GaP, same cell size and shape as AlP
functional: DFT-PBE
⟨dNN⟩: 2.384 angstrom
⟨dNN⟩ (Ga site, 4-fold coordination): 2.384 angstrom

face-centered cubic Co
functional: EAM (force field)
cell volume per atom: 11.2 Å³ per atom
expt.: volume = 11.13 Å³/atom (291 K, diffraction)